First-principles data

Calculations on LiAt (#216) with r2SCAN+rVV10 yield a density of 5.10 g/cm³ and an energy above competing phases of 11 meV/atom. With DFT (PBEsol), we obtain for the zinc gallium germanide Zn₂Ga₃Ge₅ (#164) a net magnetic moment of 0.00 μB/atom. As measured, CuF2 (P21/c) has an ordered moment of 0.75 μB (for Cu, at 1.9 K, by neutron diffraction, on a powder). With r2SCAN meta-GGA, we obtain for monoclinic CuF₂ (#14) a largest atomic moment of 0.74 μB, a magnetisation of 0.00 T and a lead of parallel spins over the best other order of -26 meV per magnetic atom. With r2SCAN+rVV10, we obtain for TlGaSn₇ intermetallic (#215) a shear modulus of 19 GPa and a Young's modulus of 51 GPa.